How well do first-principles methods describe NaH2PO4 (P21/c)?

### Formation energy
| source | value | notes |
|---|---|---|
| r²SCAN | -1.922 eV/atom | calculated |
| measured | -1536.8 kJ/mol, or -1.991 eV/atom | formation enthalpy, 298 K |
| measured | -1543.9 kJ/mol, or -2.0002 eV/atom | formation enthalpy, 298 K |
| measured | -1538 kJ/mol, or -1.993 eV/atom | formation enthalpy, 298 K |

### Volume
| source | value | notes |
|---|---|---|
| r²SCAN | 10.38 Å³/atom | calculated |
| measured | 11.51 Å³/atom | diffraction |
| measured | 10.51 Å³/atom | diffraction |

### Density
| source | value | notes |
|---|---|---|
| r²SCAN | 2.4 g/cm³ | calculated |
| measured | 2.36 g/cm³ | - |